First-principles data

Task: estimate the TASK result for TiSiC2 (R3m).
Answer: harmonic mean of the directional hole effective masses 1.274 m_e

Q: What does GAM give for SrLaPd2 (P4/mmm)?
A: The second-order elastic constant C33 is 71.39 GPa, the second-order elastic constant C44 is 15.62 GPa, the ν (Hill average) is 0.304, the polycrystalline longitudinal sound velocity is 3.106 km/s, the shear sound speed (polycrystalline) is 1.648 km/s and the Θ_D (elastic) is 181.7 K.

Task: estimate the WC result for NiPdSn (I4/mmm).
Answer: mean density of states in a window of roughly ±0.2 eV centred on E_F 0.695 states/eV per atom

Q: What does HSE06 give for hexagonal RhAl5 (P-62m, No. 189)?
A: The mean density of states in a window of roughly ±0.2 eV centred on E_F is 0.475 states/eV per atom.

Q: What does PET-MAD-S 1.6 (machine-learned potential) give for monoclinic ordered TlCl0.4Br0.6 (C2/m, No. 12)?
A: The volume per atom is 35.6 Å³/atom.

Task: estimate the r2SCAN result for orthorhombic ScTi2N2 (Immm, No. 71).
Answer: electron-phonon coupling parameter 0.549 and electronic mean free path ℓ at 300 K 5.478 nm

Q: What does rVV10 give for monoclinic BiSbTe3 (P2/m, No. 10) (at 1 GPa)?
A: The lowest q = 0 optical phonon frequency ν_opt (minus sign if imaginary) is 36.08 cm^-1.

Q: What does PET-OMat-S (machine-learned potential) give for trigonal SrBe2P2 (P-3m1, No. 164)?
A: The second-order elastic constant C44 is 50.60 GPa, the ν (Hill average) is 0.198, the polycrystalline longitudinal sound velocity is 6.761 km/s, the shear sound speed (polycrystalline) is 4.149 km/s and the Θ_D (elastic) is 525.2 K.

When MgTe (F-43m) is measured, the band gap is 3.6 eV.
Q: What does TPSSh give for zincblende magnesium telluride?
A: The calculated E_gap is 3.30 eV.

Task: estimate the LDA result for orthorhombic LaIr2B2 (Fddd, No. 70).
Answer: mean density of states in a window of roughly ±0.2 eV centred on E_F 0.429 states/eV per atom

Task: estimate the HSE06 result for rhombohedral ZnCd5Te6 (R3, No. 146).
Answer: calculated E_gap 1.62 eV

Q: What does r2SCAN give for Sr4HfPbO8 (P2/m) (+2.25% shear strain between [001] and [010])?
A: The lowest q = 0 optical phonon frequency ν_opt (minus sign if imaginary) is 32.03 cm^-1, the average ε_∞ is 3.957 and the long-wavelength refractive index n_∞ averaged over polarisation directions is 1.989.

Q: What does LAK give for cubic Cs2KIrBr6 (Fm-3m, No. 225)?
A: The electron effective mass m* is 0.67 m_e.

Q: What does HSE06 give for CaV2O6 (C2/m) (-0.5% uniaxial strain along [001])?
A: The calculated E_gap is 4.50 eV.

Q: What does r2SCAN give for trigonal CaYZn2Ge2 (P-3m1, No. 164) (on the lattice of CaYCu2Ge2) (remark: doubtful: it relaxed to a cell whose proportions differ from the given one's by over 8%; without LO-TO splitting)?
A: The highest-frequency Γ mode without LO–TO splitting is 276 cm^-1.

Task: estimate the PBEsol result for orthorhombic ZrAlSb2 (Amm2, No. 38).
Answer: intrinsic resistivity at 300 K 19.0 μΩ·cm

Q: What does HSE06 give for monoclinic Sc6Pt4AlGa (C2/m, No. 12)?
A: The calculated E_gap is 0.00 eV.

Task: estimate the PBEsol result for monoclinic ordered ScAl0.25Ga0.75 (Cm, No. 8) (at 20 GPa) (remark: without LO-TO splitting).
Answer: highest-frequency Γ mode without LO–TO splitting 416 cm^-1

Q: What does LDA+SOC give for rhombohedral ordered YTe0.5S0.5 (R-3m, No. 166)?
A: The mean density of states in a window of roughly ±0.2 eV centred on E_F is 0.379 states/eV per atom and the avg. Fermi velocity v_F is 3.609 10⁵ m/s.

Q: What does LDA give for L21 TiCu2Al (+2% biaxial strain in the (110) plane)?
A: The mean density of states in a window of roughly ±0.2 eV centred on E_F is 0.430 states/eV per atom, the avg. Fermi velocity v_F is 4.864 10⁵ m/s, the strain-induced change in total energy is 9.241 meV atom⁻¹ and the mean in-plane normal stress in the tension-positive convention is 5.618 GPa.

Task: estimate the PET-OMAD-S (machine-learned potential) result for hexagonal Zr4Al5B3 (P-6m2, No. 187).
Answer: incompressibility 131 GPa

Q: What does r²SCAN+D4 give for hexagonal La2InCuSi2 (P-6m2, No. 187)?
A: The mean density of states in a window of roughly ±0.2 eV centred on E_F is 0.556 states/eV per atom.

Q: What does HISS give for monoclinic LuScIn4S8 (C2/m, No. 12)?
A: The mean density of states in a window of roughly ±0.4 eV centred on E_F is 0.316 states/eV per atom.

Q: What does PET-MAD-S 1.6 (machine-learned potential) give for rhombohedral ordered Si0.5Sn0.5 (R-3m, No. 166) (remark: metallic, and in good metals electrons carry most of the heat; the lattice part leaves out scattering by electrons, so may be too high)?
A: The average κ_L at 300 K is 13.62 W/m-K, the 300 K lattice thermal conductivity (LTC) transverse to the c axis is 15.21 W/m-K, the lattice thermal conductivity κ_L along c at 300 K is 10.43 W/m-K and the direction-averaged lattice contribution to the thermal conductivity at 300 K with every element isotopically pure is 14.11 W/m-K.

Task: estimate the PET-MAD-S 1.6 (machine-learned potential) result for trigonal BaSn2S3 (P-3m1, No. 164).
Answer: incompressibility 48 GPa

Task: estimate the optB88-vdW result for SnTe2 (I4/mmm).
Answer: volume per atom 32.6 Å³/atom

Q: What does HSE03 give for trigonal Al5InAs6 (P-31m, No. 162) (-3% uniaxial strain along [1-100], other dimensions held)?
A: The calculated E_gap is 0.00 eV.

Task: estimate the PET-OMat-S (machine-learned potential) result for trigonal Y2In3Ga3P8 (P3m1, No. 156) (remark: without LO-TO splitting).
Answer: highest-frequency Γ mode without LO–TO splitting 365 cm^-1

Task: estimate the PBEsol+DMFT result for tetragonal Zr3Pd4Sb4 (I-42m, No. 121).
Answer: maximum long-time d-shell magnetic moment in the paramagnetic phase 0.000 μB and largest instantaneous d-shell moment m_inst 0.789 μB

Task: estimate the r2SCAN result for rhombohedral CsNaPtH2 (R3m, No. 160).
Answer: formation enthalpy -0.29 eV per atom

Q: What does r2SCAN give for GaAlN2 (I-42d)?
A: The formation enthalpy is -1.17 eV per atom.

Task: estimate the EAM (force field) result for tetragonal Ta4Mo (I4/m, No. 87).
Answer: second-order elastic constant C44 92.27 GPa, ν (Hill average) 0.334, polycrystalline longitudinal sound velocity 4.438 km/s, shear sound speed (polycrystalline) 2.216 km/s and Θ_D (elastic) 285.1 K